{"compound": "orthorhombic InSbSn₃", "space_group": "No. 74", "method": "r²SCAN+rVV10", "K0 [GPa]": 43}
{"compound": "monoclinic InRbTe₂", "space_group": "No. 15", "method": "r²SCAN+rVV10", "K0 [GPa]": 19}
{"compound": "CuFeO2", "space_group": "R3c", "experimental value": "CuFeO2 (R-3m): bulk modulus 148 GPa (powder, high-pressure X-ray diffraction)", "method": "r²SCAN+U", "K0 [GPa]": 57}
{"compound": "monoclinic CrFe₂GaO₆", "space_group": "No. 8", "method": "r²SCAN+U", "K0 [GPa]": 171}
{"compound": "tetragonal AsPt₄S₃", "space_group": "No. 111", "method": "r²SCAN", "K0 [GPa]": 131}
{"compound": "cubic Ga₅Mg₂Ni₆", "space_group": "No. 200", "method": "r²SCAN", "K0 [GPa]": 138}
{"compound": "triclinic FeMn₄NaO₁₂W₂", "space_group": "No. 1", "method": "r²SCAN+U", "K0 [GPa]": 140}
{"compound": "BaZnGe", "space_group": "P63/mmc", "method": "r²SCAN", "K0 [GPa]": 46}
{"compound": "monoclinic Cs₂O₇Se₂", "space_group": "No. 4", "method": "r²SCAN", "K0 [GPa]": 18}
{"compound": "cubic CuNiSc₂", "space_group": "No. 221", "method": "r²SCAN", "K0 [GPa]": 106}
{"compound": "tetragonal Ni₂O₄V", "space_group": "No. 141", "method": "r²SCAN+U", "K0 [GPa]": 199}
{"compound": "ZrP2O5F4", "space_group": "P21/m", "method": "r²SCAN+rVV10", "K0 [GPa]": 22}
{"compound": "tetragonal Ba₃Bi₂O₇", "space_group": "No. 139", "method": "r²SCAN", "K0 [GPa]": 104}
{"compound": "tetrahedral lithium iron dioxide", "experimental value": "LiFeO2 (disordered rock salt, Fm-3m): bulk modulus 152.8 GPa (300 K, synchrotron powder XRD)", "method": "r²SCAN+U", "K0 [GPa]": 88}
{"compound": "trigonal O₆Pt₂Tc", "space_group": "No. 162", "method": "r²SCAN", "K0 [GPa]": 241}
{"compound": "hexagonal F₂HLi₆N₆Tc₃", "space_group": "No. 193", "method": "r²SCAN", "K0 [GPa]": 148}
{"compound": "Sc2Br3", "space_group": "C2/m", "method": "r²SCAN", "K0 [GPa]": 12}
{"compound": "orthorhombic CuPtTa", "space_group": "No. 62", "method": "r²SCAN", "K0 [GPa]": 229}
{"compound": "tetragonal AlBeLiO₄Zn", "space_group": "No. 82", "method": "r²SCAN+rVV10", "K0 [GPa]": 150}
{"compound": "monoclinic NbTe₈Ti₅", "space_group": "No. 6", "method": "GGA-PBEsol", "K0 [GPa]": 73}
{"compound": "MnFe2B4", "space_group": "Immm", "method": "r²SCAN", "K0 [GPa]": 233}
{"compound": "orthorhombic BeSiTh₂", "space_group": "No. 47", "method": "r²SCAN", "K0 [GPa]": 84}
{"compound": "Ru2O5", "space_group": "C2/c", "method": "r²SCAN+rVV10", "K0 [GPa]": 177}
{"compound": "rhombohedral CoGa₃Ti₂V₄", "space_group": "No. 166", "method": "r²SCAN", "K0 [GPa]": 132}